First-principles data

cubic perovskite CsCdBr3 by MS2 (remark: doubtful: it includes the strain energy of another functional's geometry) -> enthalpy of formation -1.39 eV/atom; vs measured: CsCdBr3 (P63/mmc): formation enthalpy -743 kJ/mol (powder, 298.1 K, solution calorimetry)
orthorhombic Fe4Co2AgAu (Pmmm, #47), periodic 2/2 multilayer by DFT-PBE -> enthalpy of formation 0.16 eV/atom
orthorhombic Ca2PbSn5 (Pmmm, #47) by PET-OMat-S (machine-learned potential) -> enthalpy of formation -0.37 eV/atom
Hf3Ta3Ti2 (Pmmm), 1 + 1 superlattice by DFT-PBE -> enthalpy of formation 0.15 eV/atom